Volume: calculated and measured

### PbAl2O4 (Ama2)
| source | value | notes |
|---|---|---|
| lab | 14.14 Å³/atom | diffraction |
| r²SCAN | 14.22 Å³/atom | calculated |
| LDA | 13.64 Å³/atom | calculated |
| GGA-PBEsol | 14.19 Å³/atom | calculated |
| GGA-PBE | 14.76 Å³/atom | calculated |
| HSE06 | 14.34 Å³/atom | calculated |

### edenharterite TlPbAs3S6
| source | value | notes |
|---|---|---|
| lab | 24.40 Å³/atom | diffraction |
| r²SCAN | 25.66 Å³/atom | calculated |

### beta-MnS (F-43m)
| source | value | notes |
|---|---|---|
| lab | 21.95 Å³/atom | diffraction |
| r²SCAN | 21.27 Å³/atom | calculated |
| LDA | 14.42 Å³/atom | calculated |
| PBE0 | 22.11 Å³/atom | calculated |
| GGA-PBEsol | 19.16 Å³/atom | calculated |
| GGA-PBE | 20.53 Å³/atom | calculated |

### SiI3 (R-3)
| source | value | notes |
|---|---|---|
| lab | 40.90 Å³/atom | 173 K, diffraction |
| r²SCAN | 45.26 Å³/atom | calculated |
| LDA | 36.59 Å³/atom | calculated |
| r2SCAN+rVV10 | 40.89 Å³/atom | calculated |
| r2SCAN+D3(BJ) | 41.73 Å³/atom | calculated |
| rev-vdW-DF2 | 40.67 Å³/atom | calculated |